Calculated properties

GW (G0W0 from LDA) run on CaTiO3 [Pm-3m], on the lattice of PbTiO3 finished: computed electronic band gap = 3.3 eV [experiment: unstrained CaTiO3 (Pnma): band gap = 3.62 eV]
DFT (PBEsol) run on InGaAlP3 [P3m1], +2% biaxial strain in the (0001) plane finished: lowest optical phonon frequency at Γ (imaginary shown as negative) = 58.20 cm⁻¹
hybrid DFT (HSE06) run on CuCrHfSe4 [P2/m] finished: magnetic moment = 0.4 μB per atom
revPBE run on ordered Ga0.75In0.25Sb [P-43m] finished: incompressibility = 42 GPa
DFT (PBE) run on GaBPSb [Pmm2] finished: ρ = 4.983 g cm⁻³, mean NN distance = 2.169 angstrom, lattice constant a = 3.308 angstrom, b-axis length = 3.929 angstrom, unit cell dimension c = 5.981 angstrom, average distance from the B site to its 4 nearest neighbors = 2.158 angstrom
DFT (PBE) run on Mn3Co3Pt2 [P4mm] (remark: not the ground state) finished: magnetic moment = 2.1 μB per atom
PET-OMat-S (machine-learned potential) run on Hf3Ge3N8 [R3] finished: G_VRH = 26.51 GPa, aggregate Young's modulus Y (VRH) = 75.05 GPa, elastic stiffness constant C11 = 177.2 GPa, elastic stiffness constant C12 = 105.2 GPa, elastic stiffness constant C13 = 143.6 GPa, elastic stiffness constant C33 = 255.4 GPa
MACE-MPA-0 (machine-learned potential) run on TiCu [P-6m2], -2.4% biaxial strain in the (0001) plane (remark: without LO-TO splitting) finished: highest-frequency Γ mode without LO–TO splitting = 229 cm⁻¹
SevenNet-l3i5 (machine-learned potential) run on ordered CuGa0.5Al0.5O2 [P-3m1] finished: lowest optical phonon frequency at Γ (imaginary shown as negative) = 61.02 cm⁻¹
rev-vdW-DF2 run on Hg2ClI [I4mm], +2% uniaxial strain along [110] finished: volume per atom = 33 Å^3/atom
DFT (PBEsol) run on BaCaRu2O6 [P4/mmm] finished: volume per atom = 12 Å^3/atom
SCAN run on rocksalt TaC [Fm-3m] finished: volume per atom = 11 Å^3/atom [experiment: volume = 11.04 Å³/atom (diffraction)]